DFT results

| compound | symmetry | case | functional | remark | result | measured |
|---|---|---|---|---|---|---|
| MoN$_2$Ti | No. 166 | on the lattice of ZrTiN2 | PBE | - | DOS within ~0.2 eV of E$_F$ 0.645 states/eV per atom; mean carrier speed at the Fermi energy 4.687 10⁵ m/s | - |
| rocksalt niobium mononitride | - | on the lattice of HfN | PBEsol | - | DOS within ~0.2 eV of E$_F$ 0.547 states/eV per atom; polycrystalline shear modulus in the Voigt-Reuss-Hill approximation 103.7 GPa; Young's modulus (Voigt–Reuss–Hill average) 268.8 GPa; C$_{12}$ 105.0 GPa; C$_{44}$ 72.63 GPa; polycrystalline transverse sound velocity 3.655 km/s | unstrained NbN (Fm-3m): shear modulus 165 GPa (Voigt average of elastic constants measured by neutron scattering), C12 134 GPa (295 K, neutron scattering), C44 117 GPa (295 K, neutron scattering); unstrained NbN (cubic, Fm-3m): Young's modulus 360 GPa (298 K); unstrained NbN (hexagonal epsilon-NbN, P63/mmc): transverse speed of sound 4.91 km/s (ceramic, 300 K, ultrasonic interferometry) |
| NiRh | No. 166 | - | optB86b-vdW | - | DOS within ~0.2 eV of E$_F$ 1.854 states/eV per atom; mean carrier speed at the Fermi energy 3.066 10⁵ m/s; spin polarisation in the vicinity of the Fermi level -16.32 %; largest local magnetic moment (spin contribution) 0.571 μ_B | - |
| manganese monosulfide (MnS) | No. 194 | at 5 GPa | LDA | - | DOS within ~0.2 eV of E$_F$ 0.343 states/eV per atom; largest local magnetic moment (spin contribution) 2.908 μ_B | MnS (α, Fm-3m) at ambient pressure: ordered moment 5 μB (for Mn, 4.2 K) |
| PtSeTe | No. 156 | - | r²SCAN+rVV10 | - | DOS within ~0.2 eV of E$_F$ 0.287 states/eV per atom; mean carrier speed at the Fermi energy 4.996 10⁵ m/s | - |
| Cd2NF | R-3m | +1.5% uniaxial strain along [0001] | WC | - | DOS within ~0.2 eV of E$_F$ 0.171 states/eV per atom; mean carrier speed at the Fermi energy 2.326 10⁵ m/s | - |
| InBSb2 | P3m1 | - | revPBE+SOC | - | DOS within ~0.2 eV of E$_F$ 0.256 states/eV per atom; mean carrier speed at the Fermi energy 4.528 10⁵ m/s | - |
| N$_2$TiZr | No. 123 | -2.4% biaxial strain in the (001) plane | PW91 | - | DOS within ~0.2 eV of E$_F$ 0.408 states/eV per atom; mean carrier speed at the Fermi energy 7.219 10⁵ m/s | - |
| orthorhombic platinum monosilicide | No. 62 | -3.6% biaxial strain in the (001) plane | PBEsol | - | DOS within ~0.2 eV of E$_F$ 0.265 states/eV per atom; strain energy per atom 36.93 meV/atom; mean in-plane stress (negative in compression) -11.15 GPa | - |
| CHfNV | No. 123 | on the lattice of TiHfCN | PBEsol | - | DOS within ~0.2 eV of E$_F$ 0.642 states/eV per atom; mean carrier speed at the Fermi energy 4.309 10⁵ m/s | - |
| vanadium(III) oxide chloride (VOCl) | No. 59 | -2.4% biaxial strain in the (001) plane, other dimensions held | r²SCAN+D3(BJ) | - | DOS within ~0.2 eV of E$_F$ 0.241 states/eV per atom; spin polarisation in the vicinity of the Fermi level 100 %; largest local magnetic moment (spin contribution) 1.872 μ_B; strain energy per atom 14.17 meV/atom; mean in-plane stress (negative in compression) -5.526 GPa | unstrained VOCl (Pmmn): ordered moment 1.3 μB (for V, 2 K, neutron powder diffraction) |
| AlCdZn | No. 99 | - | PBEsol | - | DOS within ~0.2 eV of E$_F$ 0.286 states/eV per atom | - |
| RuCuAg | I4mm | +0.5% biaxial strain in the (110) plane | PBE | - | DOS within ~0.2 eV of E$_F$ 0.886 states/eV per atom; mean carrier speed at the Fermi energy 3.959 10⁵ m/s | - |
| CGe$_3$Si$_3$Sn | No. 6 | +3% biaxial strain in the (001) plane | r2SCAN | - | DOS within ~0.2 eV of E$_F$ 0.115 states/eV per atom; strain energy per atom 18.27 meV/atom; mean in-plane stress (negative in compression) 4.750 GPa | - |
| SSe$_3$Sn$_2$ | No. 156 | - | PBE | - | DOS within ~0.2 eV of E$_F$ 0.404 states/eV per atom | - |
| AlFe$_2$Mo | No. 225 | - | PBE | not the ground state | DOS within ~0.2 eV of E$_F$ 0.915 states/eV per atom; mean carrier speed at the Fermi energy 1.803 10⁵ m/s; spin polarisation in the vicinity of the Fermi level 84.63 %; polycrystalline shear modulus in the Voigt-Reuss-Hill approximation 59.87 GPa; Young's modulus (Voigt–Reuss–Hill average) 165.0 GPa; C$_{11}$ 253.2 GPa | - |